According to B3LYP, Pb3CdTe4 in Imma, no. 74 has a calculated smallest direct gap of 1.654 eV.

At the r2SCAN0 level, Sb2SeTe2 in R3m, no. 160 shows a calculated smallest direct gap of 0.840 eV. Experimentally, Sb2SeTe2 (alloy, R-3m) has a band gap of 0.38 eV (4.2 K, infrared transmission).

According to TASK, 2H-tungsten(IV) selenide has a calculated smallest direct gap of 1.739 eV. In experiments on WSe2 (P63/mmc), the smallest direct gap is 1.69 eV (as the energy of the A exciton, extrapolated to 0 K, by reflectance contrast spectroscopy, on a flake 20 nm thick).

According to PBEsol, NaLi3H4 in Pmmm (-0.75% biaxial strain in the (100) plane) has a calculated smallest direct gap of 3.297 eV.

According to HSE06@PBE, rhombohedral indium(II) selenide (under 1.5 GPa pressure) has a calculated smallest direct gap of 0.930 eV. As measured, InSe (rhombohedral, R3m) at ambient pressure has a smallest direct gap of 1.35 eV.

According to HSE06, Mg4SnSiO8 in P3m1, no. 156 (lattice parameters set to Mg4GeSiO8 values) has a calculated smallest direct gap of 5.023 eV.

According to GW (G0W0@PBE), NaNO2 in Imm2 has a calculated smallest direct gap of 6.804 eV. As measured, NaNO2 (Imm2) has an optical gap of 3.14 eV (single crystal, 298 K, approximate, optical absorption edge).

According to HSE06, Y2TaNbO8 in C2, no. 5 (+1.5% [001] uniaxial strain) has a calculated smallest direct gap of 5.495 eV.

According to HSE06@PBE, Mg2InGa3O8 in R-3m, no. 166 has a calculated smallest direct gap of 4.289 eV.

At the HSE06 level, strontium hafnium oxide (SrHfO3) in Pm-3m, no. 221 (under 20 GPa pressure) shows a calculated smallest direct gap of 5.893 eV. When SrHfO3 (Pnma) is measured, the band gap is 6.1 eV (film, spectroscopic ellipsometry).

According to HSE06, CsLuTi2O6 in Amm2, no. 38 (under 4.5 GPa pressure) has a calculated smallest direct gap of 4.334 eV.

At the HSE06@PBE level, SrMgHfZrO6 in Pmm2, no. 25 (under 2 GPa pressure) shows a calculated smallest direct gap of 4.844 eV.

At the PBEsol level, InAlN2 in Pmc21, no. 26 shows a calculated smallest direct gap of 1.321 eV. As measured, Al0.5In0.5N (alloy, wurtzite, P63mc) has an optical gap of 2.56 eV (film, sputtered on sapphire, degenerate n-type 10^20-10^21 cm-3, Burstein-Moss shifted).

According to HSE06@PBE, Ag6GeWS8 in Pm, no. 6 has a calculated smallest direct gap of 2.105 eV.

At the PBE level, ZnHF in F-43m shows a calculated smallest direct gap of 2.122 eV.

According to rSCAN, TaVO5 in Pmc21 has a calculated smallest direct gap of 2.096 eV.